First-principles data

According to r2SCAN, a substitutional Se impurity at the W site in β-WP2 (1 out of 12) has an electronic DOS in a window of about ±0.4 eV centered on the Fermi energy of 0.171 states/eV per atom.

At the LDA level, rhombohedral NaAlPb2O6 (No. 146) shows an electron effective mass m* of 0.29 mₑ.

At the EV93 level, a neutral Zr antisite on the vanadium site in monoclinic Zr3V2C5 (No. 12) (supercell size: 30 atoms) shows an electronic DOS in a window of about ±0.4 eV centered on the Fermi energy of 0.372 states/eV per atom.

According to HISS, the (11-20) surface of CdInAsS (R3m) (6.3 Å film) has an ionization potential (IP) of 6.05 eV.

According to LDA, cubic Rb3CoH6 (No. 225) has a calculated Eg (direct) of 1.688 eV.

At the WC level, orthorhombic CsRbNiCl5 (No. 44) shows a highest spin magnetic moment among all atomic sites of 0.649 Bohr magnetons.

According to PBEsol, hexagonal Sc2Fe3Cu (No. 194) has an electronic DOS in a window of about ±0.4 eV centered on the Fermi energy of 1.011 states/eV per atom, a spin polarisation of the electronic states near the Fermi level of -15.94 %, a Voigt–Reuss–Hill shear modulus of 57.52 GPa, a modulus of elasticity (Hill average) of 150.7 GPa, a single-crystal elastic constant C11 of 211.2 GPa and a single-crystal elastic constant C12 of 99.26 GPa.

At the HSE06 level, a substitutional Br impurity at the I site (site 1 of 2) in rhombohedral Y7RuI12 (No. 148) (1 out of 24) shows a net magnetic moment of the simulation cell (spin only) of 2 Bohr magnetons and a highest spin magnetic moment among all atomic sites of 0.115 Bohr magnetons.

According to vdW-DF-C09, Hf5MoRu4 (P4/mmm) has an electronic DOS in a window of about ±0.2 eV centered on the Fermi energy of 0.467 states/eV per atom.

According to SevenNet-l3i5 (machine-learned potential), a substitutional Nb impurity at the Si site in CsCl-type RuSi (1 out of 16) has an energy of substitution of 0.85 eV.

At the PET-OMat-S (machine-learned potential) level, hexagonal Nb2V3Fe (No. 194) (remark: without LO-TO splitting) shows a top zone-centre optical mode of 383 1/cm.

According to r2SCAN, tetragonal BaCrO4 (No. 141) has a mean atomic volume of 17.8 Å3/atom. Experimentally, BaCrO4 (Pnma) has a volume of 15.38 Å³/atom (diffraction).